rhombohedral HfInSe2 (space group R3m, no. 160), neutral selenium vacancy (site 1 of 2), 28-atom cell / AM05 / density of states within about 0.4 eV of the Fermi level 0.453 states/eV per atom
monoclinic La4SnSbSe2 (space group P2/m, no. 10) / optPBE-vdW (remark: doubtful) / density of states within about 0.4 eV of the Fermi level 0.391 states/eV per atom
tetragonal SrLa2Bi9 (space group P4/mmm, no. 123), neutral bismuth vacancy (site 3 of 4), 24-atom cell / HSE06 hybrid DFT / density of states within about 0.4 eV of the Fermi level 0.468 states/eV per atom
Zr3Cr8Al (space group P3m1) / r2SCAN meta-GGA / density of states within about 0.4 eV of the Fermi level 0.942 states/eV per atom
Hf4SiN3 (space group P63/mmc), O substituting for N (site 1 of 2), 1 in 18 / r2SCAN meta-GGA (remark: doubtful: the k-mesh, or the interpolation on it, may be too coarse) / density of states within about 0.4 eV of the Fermi level 0.359 states/eV per atom
tetragonal Y2Ir4GaGe3 (space group P-4m2, no. 115), neutral iridium vacancy (site 3 of 3), 30-atom cell / HSE06 hybrid DFT / density of states within about 0.4 eV of the Fermi level 0.369 states/eV per atom
monoclinic In2Al2N3P (space group Pm, no. 6), neutral indium-on-phosphorus antisite defect, 32-atom cell / OFR2 / density of states within about 0.4 eV of the Fermi level 0.068 states/eV per atom
trigonal Sc3Ru2Pt (space group P-3m1, no. 164), neutral scandium vacancy (next to 4 Pt and 4 Ru), 36-atom cell / r²SCAN+SOC / density of states within about 0.4 eV of the Fermi level 0.484 states/eV per atom
cubic PdAl2 (space group Fm-3m, no. 225), lead replacing aluminum, 1 in 32 / SOGGA (remark: doubtful) / density of states within about 0.4 eV of the Fermi level 0.331 states/eV per atom
Ti4Co5Ir3 (space group Pm) / DFT-LDA / density of states within about 0.4 eV of the Fermi level 0.967 states/eV per atom
triclinic La3Ga3Al (space group P-1, no. 2), neutral aluminum-on-lanthanum antisite defect (next to 2 Al, 6 Ga and 4 La), 28-atom cell / r²SCAN+D4+SOC / density of states within about 0.4 eV of the Fermi level 0.548 states/eV per atom
monoclinic CaY3Ni8 (space group Cm, no. 8) / r²SCAN+rVV10 / density of states within about 0.4 eV of the Fermi level 0.761 states/eV per atom
tetragonal Co2AgS4 (space group I41/amd, no. 141), bismuth replacing silver, 1 in 4 / DFT (PBEsol) / density of states within about 0.4 eV of the Fermi level 0.426 states/eV per atom
Pd5Au4Ag2 (space group P-1) / r²SCAN+SOC (remark: doubtful) / density of states within about 0.4 eV of the Fermi level 0.513 states/eV per atom
Mo3Zn (space group Pm-3n), neutral O interstitial, 32-atom cell / r2SCAN meta-GGA / density of states within about 0.4 eV of the Fermi level 0.614 states/eV per atom
TiNb15 (space group Pm-3m), neutral Nb vacancy (site 3 of 4), 32-atom cell / AM05 / density of states within about 0.4 eV of the Fermi level 1.263 states/eV per atom
Zr3S4Te2 (space group P3m1), neutral S vacancy (site 2 of 4), 36-atom cell / rVV10 / density of states within about 0.4 eV of the Fermi level 0.377 states/eV per atom
tetragonal Mn2IrRh2PtAl2 (space group P-4m2, no. 115) / HSE06 hybrid DFT / density of states within about 0.4 eV of the Fermi level 0.132 states/eV per atom / spin polarisation near the Fermi level 19.83 % / largest spin moment on one atom 4.151 μB
tetragonal In2AlTe4 (space group I-42m, no. 121) / r2SCAN meta-GGA / density of states within about 0.4 eV of the Fermi level 0.321 states/eV per atom
monoclinic In5GaP2Sb4 (space group Cm, no. 8), neutral indium vacancy (site 1 of 5), 24-atom cell / HSE06 hybrid DFT / density of states within about 0.4 eV of the Fermi level 0.113 states/eV per atom
monoclinic NiPt (space group C2/m, no. 12) / DFT (PBEsol) (remark: doubtful: it relaxed to a cell whose proportions differ from the given one's by over 8%) / density of states within about 0.4 eV of the Fermi level 1.494 states/eV per atom / spin polarisation near the Fermi level -39.00 % / largest spin moment on one atom 0.726 μB; vs lab value: Ni0.5Pt0.5 (alloy, Fm-3m): ordered moment = 0.28 μB (for Ni, magnetic diffuse neutron scattering)
cubic Fe11Si5 (space group Pm-3m, no. 221), bismuth replacing silicon (site 3 of 3), 20% Bi / DFT (PBEsol) / density of states within about 0.4 eV of the Fermi level 0.849 states/eV per atom / spin polarisation near the Fermi level 18.91 % / net spin moment of the cell 13.99 μB / largest spin moment on one atom 2.713 μB
rhombohedral LiFePb2O6 (space group R3, no. 146), neutral lithium-on-lead antisite defect (site 1 of 2), 40-atom cell / r2SCAN meta-GGA (remark: doubtful: the cells may be in different spin or electronic states, so their differences needn't come from the stated change) / density of states within about 0.4 eV of the Fermi level 0.187 states/eV per atom / spin polarisation near the Fermi level -65.19 % / net spin moment of the cell 7.414 μB / largest spin moment on one atom 1.790 μB
tetragonal HfPd2In (space group P4/mmm, no. 123) / MS-PBEl / density of states within about 0.4 eV of the Fermi level 0.475 states/eV per atom
triclinic Mo2V2S7Se (space group P1, no. 1), bismuth replacing molybdenum (next to 5 S and 1 Se), 1 in 4 / GAM / density of states within about 0.4 eV of the Fermi level 0.525 states/eV per atom
monoclinic CaAu6Zn6 (space group C2/m, no. 12) / r²SCAN+D3(BJ)-ATM / density of states within about 0.4 eV of the Fermi level 0.276 states/eV per atom
trigonal Ba3Hf2VO9 (space group P-3m1, no. 164), neutral interstitial hafnium, 30-atom cell / DFT (PBEsol) (remark: doubtful) / density of states within about 0.4 eV of the Fermi level 0.215 states/eV per atom
tetragonal Nb4N3, yttrium replacing niobium (5-fold site), 1 in 20 / HSE06 hybrid DFT / density of states within about 0.4 eV of the Fermi level 0.325 states/eV per atom
orthorhombic NbCrMo (space group Imma, no. 74) / rSCAN / density of states within about 0.4 eV of the Fermi level 1.068 states/eV per atom
monoclinic Co2V2O7 (space group C2/m, no. 12) / DFT (PBEsol) / density of states within about 0.4 eV of the Fermi level 0.699 states/eV per atom / spin polarisation near the Fermi level -89.24 % / largest spin moment on one atom 2.411 μB
δ-MoN (space group P63mc, no. 186), scandium replacing molybdenum (site 1 of 2), 1 in 16 / DFT-LDA / density of states within about 0.4 eV of the Fermi level 0.442 states/eV per atom
A15 V3Pd (space group Pm-3n, no. 223), iron replacing palladium, 12.5% Fe / HSE06 hybrid DFT / density of states within about 0.4 eV of the Fermi level 0.806 states/eV per atom